Computed values

We ran r2SCAN+U on VCrLiF6 in P312 and found that its volume is 11.2 Å³ per atom.
In experiments on PdF2 (P42/mnm), the volume is 13.64 Å³/atom (diffraction). When palladium difluoride in R-3m is calculated with r2SCAN meta-GGA, the volume is 12.5 Å³ per atom.
Experimentally, VP2O7 (P21) has a volume of 12.38 Å³/atom (diffraction). When VP2O7 in P21/m is calculated with DFT (PBE), the volume is 10.6 Å³ per atom.
When NiTcF6 in P-31c is calculated with r2SCAN+U, the volume is 12.0 Å³ per atom.
We ran optB86b-vdW on Tl2CaC2O6 in P-6m2 and found that its volume is 19.5 Å³ per atom.
When HgPbBaF6 in P3m1 is calculated with r2SCAN meta-GGA, the volume is 17.1 Å³ per atom.
We ran r2SCAN meta-GGA on TlPt2Ba5 in I4/mcm and found that its volume is 37.4 Å³ per atom.
When YNi4Au in F-43m is calculated with r2SCAN meta-GGA, the volume is 13.8 Å³ per atom.
When MnLiSb in P4/nmm is calculated with r2SCAN+rVV10, the volume is 21.5 Å³ per atom.
When BeSrGeO4 in P6_3 is calculated with HSE06 hybrid DFT, the volume is 12.9 Å³ per atom.
When Si6C8N3F15 in P-3 is calculated with r2SCAN+rVV10, the volume is 12.2 Å³ per atom.
We ran r2SCAN meta-GGA on Rh4As3Te5 in R3 and found that its volume is 20.7 Å³ per atom.
When Au3FeCl6 in P312 is calculated with r2SCAN+U+rVV10, the volume is 22.7 Å³ per atom.
We ran HSE06 hybrid DFT on TlCu3S2 in R-3m and found that its volume is 25.7 Å³ per atom.
When PtY6I10 in P-1 (spin-unpolarized) is calculated with r2SCAN+rVV10, the volume is 37.0 Å³ per atom.
When TlCs2SbCl6 in R-3 is calculated with r2SCAN+rVV10, the volume is 34.5 Å³ per atom.